Simulation summary

Within DFT-HSE06, defect chalcopyrite ZnGa2Te4 (space group I-4) (temperature: 300) is found to have a lattice thermal conductivity along c at 300 K by the Boltzmann equation in HSE06 of 5.99 W/(m K).

Within DFT-r2SCAN, KSn2 (space group P-3m1) is found to have a volume of 37 Å³/atom.

Ag2CdSiS4 (space group No. 7) (temperature: 600, bands: hse06, carriers: electrons, doping: 19) was studied in perturbation theory (r2SCAN), where its electronic permittivity, as AMSET was given it equals 5.8.

Within DFT-r2SCAN, MgInGaTe4 (space group I-4) is found to have a net moment of 0.0 μB/atom.

Within HSE06, with r2SCAN's spin-orbit correction, ordered AgInTe0.5S1.5 (space group No. 5) is found to have a calculated band gap in the photodiode of 1.29 eV.

Within DFT-r2SCAN, the (411) surface plane of Nb5Ga3 (space group No. 140) is found to have a work function of 4.2 eV.

PbCu2O2 (space group No. 15) was studied in Boltzmann equation in r2SCAN, where its share of the lattice thermal conductivity that is tunnelling between modes at 300 K by the Boltzmann equation in r2SCAN equals 5.31 %, its ratio of the best direction's lattice thermal conductivity to the worst's at 300 K by the Boltzmann equation in r2SCAN equals 1.35, its lattice thermal conductivity in its worst direction at 300 K by the Boltzmann equation in r2SCAN equals 2.58 W/(m K), its mean width of the phonons, as a share of their frequency, at 300 K by the Boltzmann equation in r2SCAN equals 2.13 % and its mean lattice thermal conductivity in r2SCAN at 300 K equals 2.94 W/(m K).

Within Boltzmann equation in r2SCAN+U, delafossite CuFeO2 (space group R-3m) (remark: without scattering by spins) is found to have a ratio of the best direction's lattice thermal conductivity to the worst's at 300 K by the Boltzmann equation in r2SCAN+U of 1.92, a lattice thermal conductivity in its worst direction at 300 K by the Boltzmann equation in r2SCAN+U of 16.97 W/(m K), a mean lattice thermal conductivity at 300 K by the Boltzmann equation in r2SCAN+U of 22.19 W/(m K) and a mean lattice thermal conductivity in r2SCAN+U at 300 K in grains of 50 nm of 9.6 W/(m K). Experiment gives it a thermal conductivity of 6 W/(m K) (304 K).